Calculated properties

Formula	Space group	Case	Functional	Remark	Result	lab value
Ta₂Si (ditantalum silicide)	No. 140	-	r2SCAN meta-GGA	-	volume 16.0 Å³/atom	-
Ba2MnSi2O7	P-421m	ion: Cu, by: interstitial, directions: 1	r2SCAN (on a learned potential's structures, which DFT didn't relax again where its forces were small, with any size correction from that potential's own relaxations)	here with no correction for the supercell's size	migration barrier for interstitial Cu along the easiest path 0.637 eV	-
Cu₂SiTe₂S	No. 36	-	r2SCAN meta-GGA	-	density 5.37 g/cm³; energy above competing phases 91 meV/atom; cohesive energy 3.51 eV/atom	-
manganese rhodium germanide MnRh₄Ge₂	No. 166	(011̄8) face	r2SCAN meta-GGA	-	surface energy 1.72 J/m2	-
Tb2Ir2In	C2/c	(010) surface	r2SCAN meta-GGA	-	work function 3.63 eV	-
Be2GeSiN4	I-4	-	a fit to the RPA's screening (on r2SCAN's bands)	-	inverse range of the screening 1.48 Å⁻¹	-
LSO (lutetium monosilicate)	-	-	HSE06 hybrid DFT	-	calculated least direct gap 6.18 eV; calculated band gap with spin-orbit coupling 6.17 eV; density 7.33 g/cm³; energy above competing phases -11 meV/atom	optical gap 6.6 eV (8 K), density 7.4 g/cm³ (Ce-activated scintillator)
CdZr(AsO₄)₂	No. 119	-	HSE06 hybrid DFT	-	calculated band gap 5.21 eV	-
SrZrO₃ (strontium zirconium trioxide)	No. 62	-	r2SCAN+rVV10, without spin-orbit coupling, over all directions	-	mean electron mass 0.80 m_e	-
tantalum rhenium carbide TaReC	No. 129	(110) face	r2SCAN meta-GGA	-	work function 4.35 eV	-
mercury zinc oxide HgZn₃O₄	No. 31	Cu interstitial	r2SCAN meta-GGA	may include the filling of a band, with the framework broken	binding energy of one added Cu atom -1.08 eV	-
lanthanum platinum oxide La₂PtO₄	No. 139	(103) face	r2SCAN meta-GGA	-	surface energy 0.92 J/m2	-
thulium copper molybdenum oxide TmCuMo₂O₈	No. 13	(010) face	HSE06, as a correction to r2SCAN	about 1.3 eV more on a face of like energy; 4f levels left out	electron affinity by HSE06 4.27 eV; ionisation energy by HSE06 at the most stable face 6.21 eV	-
yttrium scandium copper germanide Y₂ScCu₄Ge₄	No. 71	-	r2SCAN meta-GGA	-	bulk modulus 109 GPa	-
tantalum niobium carbide Ta₂Nb₃C₄	No. 12	-	r2SCAN meta-GGA	-	density 10.37 g/cm³; energy above competing phases 35 meV/atom; cohesive energy 7.97 eV/atom; states at Fermi level 0.28 per eV per atom	-
AuGeAs	No. 5	-	r2SCAN meta-GGA	-	energy of formation -0.10 eV/atom	-
magnesium cadmium zinc sulfide MgCdZn₂S₄	No. 121	(110) face	band alignment in G0W0 (on r2SCAN's bands)	from the mean of two faces 0.5 eV apart	ionisation energy by G0W0 7.54 eV; margin for making oxygen at pH 7 by G0W0 2.28 eV	-
Ti2GeSi3	Pmmn	-	DFT (PBEsol)	-	net moment 0.00 μB/atom	-
SnAs3	R-3m	-	r2SCAN+rVV10	-	density 5.99 g/cm³; energy above competing phases -12 meV/atom; cohesive energy 3.22 eV/atom; states at Fermi level 0.23 per eV per atom	-
NiAs-type manganese monoarsenide	-	(202̄1) face	r2SCAN meta-GGA	-	work function 4.71 eV	-
La8Zn7C8Sb	Cm	-	DFT (PBEsol)	-	shear modulus 24 GPa; Young's modulus 64 GPa	-
Li4BaMg2	I4/mmm	-	r2SCAN+rVV10	the magnetic order is undecided	largest atomic moment 0.07 μB; magnetisation 0.03 T; size of the spin polarisation at Fermi level 4 %	-
intermetallic Sr₃Pt₄In₄	No. 71	-	r2SCAN meta-GGA	-	shear modulus 20 GPa; Young's modulus 55 GPa	-
yttrium nickel phosphide YNi₂P₂	No. 139	-	r2SCAN meta-GGA	-	shear modulus 91 GPa; Young's modulus 229 GPa	-